Simulation summary

LaBiAl2O6 [Imm2, No. 44] by AM05 (remark: doubtful: it includes the strain energy of another functional's geometry) → formation energy -2.65 eV/atom
Lu2Mn3NiSn4 [C222], on the lattice of Lu2Mn3NiGe4 by DFT (r2SCAN) (remark: doubtful: a control may not isolate what it is meant to, or may not be quite as described) → lowest q = 0 optical phonon frequency ν_opt (minus sign if imaginary) -33.13 1/cm
Rb2LaBiTe2S2 [P2/m, No. 10] by vdW-DF3-opt1 → directional harmonic mean hole mass ⟨1/m_h*⟩⁻¹ 0.951 m_0
cubic CsHgCl3 by DFT (r2SCAN) (remark: without LO-TO splitting) → top zone-centre optical mode 213 1/cm
Ti5In [P-62m] by DFT (PBEsol) → bulk modulus B_0 119 GPa
Ca4LaB3O10 [Cm], at 10 GPa by GW (G0W0 from HSE06) → theoretical smallest direct gap 7.391 eV
LaTe2 [C2/m], +1.5% uniaxial strain along [100] by DFT (r2SCAN) (remark: without LO-TO splitting) → top zone-centre optical mode 153 1/cm
Hf4SnPbAs6 [I-42m, No. 121], on the lattice of Hf4PbGeAs6 by DFT (r2SCAN) → lowest q = 0 optical phonon frequency ν_opt (minus sign if imaginary) 51.36 1/cm
Zr2MoAg [P4/mmm, No. 123] by WC → near-Fermi-level density of states (DOS, window half-width ≈ 0.2 eV) 0.875 states/eV per atom, mean Fermi velocity ⟨v_F⟩ 3.712 10⁵ m/s
KSnFI2 [P2_1/m, No. 11], -3% biaxial strain in the (001) plane by rVV10 (remark: without LO-TO splitting) → top zone-centre optical mode 365 1/cm
CdGa2S4 [P-42m, No. 111] by HSE03 → electron effective mass 0.22 m_0 [expt.: CdGa2S4 (I-4): electron mass = 0.19 m_e (single crystal, in the basal plane, 10 K, analysis of measured exciton spectra)]
Cs2MgI2Cl2 [I4/mmm], -0.75% uniaxial strain along [100] by SCAN+rVV10 → theoretical E_g 4.04 eV